{"compound": "rhombohedral lithium bismuthate (LiBiO₃)", "space_group": "R3̄c, no. 167", "experimental value": "LiBiO3 (Pccn): optical gap 1.7 eV (diffuse reflectance)", "method": "PBE+D3(BJ)", "theoretical band gap Eg [eV]": 0.55}
{"compound": "orthorhombic Au2 Cu1 In1 Sn4", "space_group": "Pmn2₁, no. 31", "system": "at 0.5 GPa", "method": "SCAN", "theoretical band gap Eg [eV]": 0.00}
{"compound": "trigonal Ga1 In3 S2 Te2", "space_group": "P3m1, no. 156", "method": "optB88-vdW", "theoretical band gap Eg [eV]": 0.22}
{"compound": "orthorhombic Au2 Br3 Cl3 Cs2", "space_group": "Fmm2, no. 42", "method": "HSE", "theoretical band gap Eg [eV]": 0.80}
{"compound": "tetragonal niobium oxyphosphate (NbPO₅)", "space_group": "P4/nmm, no. 129", "system": "-3% biaxial strain in the (001) plane", "method": "r²SCAN", "theoretical band gap Eg [eV]": 3.94}
{"compound": "rhombohedral Be3 Ti1", "space_group": "R3̄m, no. 166", "system": "+2.4% uniaxial strain along [11-20], other dimensions held", "method": "GGA-PBEsol", "theoretical band gap Eg [eV]": 0.00}
{"compound": "monoclinic C2 N4 Nb1 Ta5", "space_group": "Cm, no. 8", "system": "+3% uniaxial strain along [001]", "method": "r²SCAN", "theoretical band gap Eg [eV]": 0.00}
{"compound": "orthorhombic Hg1 I2 N1 P1", "space_group": "Amm2, no. 38", "system": "at 3 GPa", "method": "LDA", "theoretical band gap Eg [eV]": 0.58}
{"compound": "rhombohedral alumina (Al₂O₃)", "space_group": "R3̄, no. 148", "experimental value": "Al2O3 (α, R-3c): band gap 8.7 eV (single crystal)", "method": "PBE0@PBE", "theoretical band gap Eg [eV]": 8.19}
{"compound": "trigonal S1 Sn1 Te1", "space_group": "P3m1, no. 156", "system": "+1% uniaxial strain along [0001]", "method": "r²SCAN", "theoretical band gap Eg [eV]": 0.00}
{"compound": "tetragonal Al2 La1 O6 Y1", "space_group": "I4̄2m, no. 121", "system": "+2.4% uniaxial strain along [110]", "method": "PBE0@PBE", "theoretical band gap Eg [eV]": 6.16}
{"compound": "Sr2TiRuO6", "space_group": "I4/m", "system": "+1.6% biaxial strain in the (001) plane, other dimensions held", "method": "LAK", "theoretical band gap Eg [eV]": 0.00}
{"compound": "trigonal Al3 As2 P1", "space_group": "P3m1, no. 156", "system": "on the lattice of Ga3PAs2", "method": "HSE03", "theoretical band gap Eg [eV]": 1.85}
{"compound": "monoclinic ordered Ga₀.₂₅Al₀.₇₅N", "space_group": "Cm, no. 8", "system": "Cm order with 42% unlike pairs", "experimental value": "Ga0.25Al0.75N (alloy, wurtzite, P63mc): band gap 5.25 eV (film, 300 K, deep-UV photoluminescence)", "method": "HSE06@PBE", "theoretical band gap Eg [eV]": 4.86}
{"compound": "rhombohedral ordered Si₀.₅Ge₀.₅", "space_group": "R3̄m, no. 166", "system": "+1.5% biaxial strain in the (0001) plane", "experimental value": "Si0.5Ge0.5 (alloy, amorphous): optical gap 1.43 eV (film, hydrogenated a-Si,Ge:H, about 50 at.% Ge, magnetron sputtered, Tauc plot)", "method": "GW (G0W0@PBE)", "theoretical band gap Eg [eV]": 0.84}
{"compound": "orthorhombic Au2 Cl3 I3 Rb2", "space_group": "Fmm2, no. 42", "method": "HSE06@PBE", "theoretical band gap Eg [eV]": 0.93}